DFT results

We ran B3PW91 on CsRbBrI [P4/mmm] and found that its calculated VBM–CBM gap is 5.45 eV.
We ran MACE-MPA-0 (machine-learned potential) on Zn4PbSSe4 [#160] and found that its enthalpy of formation is -0.43 eV per atom.
We ran HSE06+D3(BJ) on C6Cl4S4 [#14] and found that its calculated VBM–CBM gap is 2.04 eV.
When VWNbS6 [Cm] is calculated with rev-vdW-DF2, the D(E) averaged from about 0.2 eV below to about 0.2 eV above EF is 0.448 states/eV per atom.
When Sn2Cd3SeTe4 [#44] is calculated with PBEsol, the atomic volume is 27.6 Å^3/atom.
When BiNiNO [#129] is calculated with PBEsol, the atomic volume is 13.1 Å^3/atom.
When Sn3Pd2Ni6Sb [#25] (uniaxially strained by +1% along [001], zero transverse strain) is calculated with SevenNet-l3i5 (machine-learned potential), the strain energy per atom is 0.974 meV per atom and the stress along the uniaxial loading direction (positive for tension) is 1.887 GPa.
When In5N2Sb3 [#44] is calculated with PET-OMAD-S (machine-learned potential) (remark: without LO-TO splitting), the top zone-centre optical mode is 507 1/cm.
When C6Br4O6Ru2 [#12] (pressure: 4 GPa) is calculated with r²SCAN+D3(BJ)-ATM, the atomic volume is 16.4 Å^3/atom.
We ran r2SCAN on Mg3Hg3Se2Te4 [P3m1] and found that its calculated lowest direct band-gap energy E_dir is 0.367 eV.
We ran LDA on AgNaKRbF6 [#216] (using the RbKNaCuF6 cell parameters) and found that its D(E) averaged from about 0.2 eV below to about 0.2 eV above EF is 0.855 states/eV per atom.
When Ca2N2S [#15] (pressure: 4 GPa) is calculated with SevenNet-0 (machine-learned potential) (remark: doubtful), the atomic volume is 16.7 Å^3/atom.
When Ti5Ir6Al [Immm] is calculated with r²SCAN+rVV10, the enthalpy of formation is -0.99 eV per atom.
When ZrPt2Ga [P42/mmc] is calculated with PBEsol, the elastic stiffness constant C33 is 365.7 GPa, the elastic stiffness constant C44 is 48.77 GPa, the Poisson's ratio (Hill) is 0.374, the polycrystalline longitudinal sound velocity is 4.299 km/s, the S-wave velocity of the polycrystalline material is 1.928 km/s and the Debye temperature derived from elastic moduli is 254.9 K.
We ran SCAN on orthorhombic cesium lead bromide and found that its direction-averaged hole mass mh (harmonic mean) is 1.511 mₑ. In the lab, it shows a hole mass of 0.26 m_e (angle-resolved photoelectron spectroscopy).
We ran TM on Ti4Al2Sn5Ge [Cm] and found that its D(E) averaged from about 0.4 eV below to about 0.4 eV above EF is 0.450 states/eV per atom.